Computed values

Compound  Space group  Case  lab value  Functional  Remark  Result
Cs2PtC2  P-3m1, #164  -  volume 28.71 Å³/atom (diffraction)  DFT (r2SCAN)  -  mean atomic volume 29.4 Å³/atom
Hg2MnReO6  Fm-3m, #225  -  -  hybrid DFT (HSE06)  not the ground state  maximum local spin moment 3.913 Bohr magnetons
HfZrN2  P4/mmm  W substituting for Zr, under -0.8% of biaxial strain in the (001) plane, 1 in 8  -  MS2  doubtful: it includes the strain energy of another functional's geometry  ΔE_sub 3.92 eV
ordered Sc0.5Al0.5N(11-20) surface  P3m1, #156  10.0 Å thick  -  hybrid DFT (HSE06)  -  IP 4.93 eV